- Rb2FeF5 (space group P4/mmm), -1.5% uniaxial strain along [001]: PET-OMat-S (machine-learned potential) strain energy E_s 1.286 meV atom⁻¹, uniaxial tensile stress (negative in compression) -1.319 GPa
- C6H8FNS2 (space group P4_1, no. 76): HSE06+D3 mean atomic volume 10 Å³/atom
- DyCsSe2 (space group R-3m): HISS largest local spin magnetic moment μ_spin 4.853 Bohr magnetons
- MnGa2Se4 (space group I-4), -0.5% uniaxial strain along [001]: DFT-HSE06 net spin moment 0.7 μB per atom
- Ge4SSeTe2 (space group R3m, no. 160), R3m atomic arrangement with 30% mixed pairs: DFT-HSE06 calculated band-gap energy 0.6 eV
- zirconium triselenide (space group P2_1/m, no. 11): HSE12s calculated band-gap energy 1.1 eV; vs measured: optical gap 1.1 eV (for indirect transitions, at room temperature, from a Tauc plot of absorption, on a single crystal)
- CrN3NbTi (space group P3m1, no. 156), biaxially strained by +2.25% in the (10-10) plane: DFT-PBEsol mean atomic volume 10 Å³/atom
- Hf5NiPtTi (space group Pmm2, no. 25): DFT-HSE06 heat of formation -0.2 eV per atom
- Nb3B4 (space group Immm), +2% biaxial strain in the (100) plane: DFT-HSE06 calculated band-gap energy 0.0 eV; vs measured: unstrained Nb3B4 (Immm): band gap 0 eV (metallic, no gap)
- Cr7Ge (space group Pm-3, no. 200): DFT-HSE06 N(E) within ~0.2 eV of E_F 0.436 states/eV per atom, Voigt–Reuss–Hill shear modulus 113.5 GPa, Young's modulus (Voigt–Reuss–Hill average) 299.1 GPa, C11 556.9 GPa, C12 130.4 GPa, C44 72.34 GPa
- CrLa2MgO6 (space group R-3, no. 148), biaxially strained by +1.6% in the (0001) plane: MS1 N(E) within ~0.2 eV of E_F 0.489 states/eV per atom, spin polarisation of the electronic states near the Fermi level 100 %, largest local spin magnetic moment μ_spin 1.998 Bohr magnetons
- CoFe2Ge (space group F-43m, no. 216), biaxially strained by +1% in the (110) plane: DFT-r2SCAN net spin moment 1.5 μB per atom; vs measured: unstrained CoFe2Ge (F-43m): saturation moment per atom 1.25 μB (polycrystal, 5 K, SQUID magnetometry at 5 T)
- Cr3Cu2S8Ta (space group R-3m, no. 166), 120° magnetic order: HISS (remark: doubtful) calculated minimum direct band gap 0.492 eV
- C5Ti2WZr2 (space group R-3m, no. 166), at 4 GPa: DFT-r2SCAN calculated band-gap energy 0.0 eV
- Pd2PtSi4Zr (space group Pm, no. 6): MACE-MPA-0 (machine-learned potential) (remark: without LO-TO splitting) highest optical phonon frequency at Γ 356 1/cm
- ordered InAs0.875Sb0.125 (space group P-4m2, no. 115): HSE12 calculated band-gap energy 0.6 eV
- Al2BaO6Zr (space group R32, no. 155), at 3 GPa: DFT-PBEsol mean atomic volume 11 Å³/atom
- CTe2 (space group Pnma): r2SCAN+D3(BJ) (remark: doubtful) lattice parameter a 9.142 angstrom
- Ag2Al3Cu3Ni2 (space group Cm, no. 8), at 6 GPa: DFT-r2SCAN longest center-to-vertex distance in the Cu coordination polyhedron 2.900 angstrom, relative change in volume ΔV/V_0 -4.148 %
- Au2Ta (space group Cmmm, no. 65): revTPSS (remark: doubtful: it includes the strain energy of another functional's geometry) heat of formation 0.1 eV per atom
- Al2Co3Zr (space group P4/mmm, no. 123): MACE-MPA-0 (machine-learned potential) C44 78.07 GPa, ν_VRH 0.297, longitudinal sound speed in the polycrystalline material 6.276 km s⁻¹, v_t (polycrystal) 3.370 km s⁻¹, θ_D from the mean sound velocity 474.8 K
- fcc iridium (space group Fm-3m, no. 225), biaxially strained by -1.5% in the (110) plane: DFT-PBEsol mean atomic volume 14 Å³/atom; vs measured: unstrained Ir (Fm-3m): volume 14.15 Å³/atom (diffraction)
- Co5Cu (space group P2/m, no. 10): PET-OMat-S (machine-learned potential) heat of formation 0.1 eV per atom
- AsLa2Se (space group Fmmm, no. 69): DFT-HSE06 (remark: doubtful: it includes the strain energy of another functional's geometry) relative energy vs. Pmmn ordering -2.138 meV atom⁻¹
- Al2Ga4PSb5 (space group P3m1, no. 156): HSEsol calculated minimum direct band gap 0.403 eV
- KRbTeZn (space group F-43m, no. 216), lattice fixed to that of RbKHgTe: optB88-vdW C44 9.80 GPa, ν_VRH 0.269, longitudinal sound speed in the polycrystalline material 2.741 km s⁻¹, v_t (polycrystal) 1.541 km s⁻¹, θ_D from the mean sound velocity 153.5 K
- Pb3Sn2S2Te3 (space group R3m): DFT-HSE06 mean atomic volume 30 Å³/atom
- BeMg5SSe5 (space group R3, no. 146): DFT-HSE06 (remark: without LO-TO splitting) highest optical phonon frequency at Γ 447 1/cm
- In4La2RhSi2 (space group I4/mmm, no. 139): DFT-r2SCAN C33 154.3 GPa, C44 41.25 GPa, ν_VRH 0.255, longitudinal sound speed in the polycrystalline material 4.397 km s⁻¹, v_t (polycrystal) 2.520 km s⁻¹, θ_D from the mean sound velocity 289.1 K
- CoIr2Zr (space group P4/mmm, no. 123), biaxially strained by -1.2% in the (100) plane: PET-OMat-S (machine-learned potential) strain energy E_s 5.290 meV atom⁻¹, direction-averaged in-plane stress σ_ip (positive for tension) -4.816 GPa
- CdP2Pb (space group P-4m2, no. 115): DFT-PBEsol frequency of the lowest Γ-point optical mode (negative values denote imaginary frequencies) 47.26 1/cm, reflectance (589 nm) 33.88 %, index of refraction n for 589 nm light 3.230, Im(ñ) at 589 nm 1.283, index of refraction n for 193 nm light 1.109, Im(ñ) at 193 nm 2.336
- Bi2Ge2S5 (space group P-3m1, no. 164), P-3m1 atomic arrangement with 14% mixed pairs: DFT (LDA) (remark: doubtful: it includes the strain energy of another functional's geometry) heat of formation -0.4 eV per atom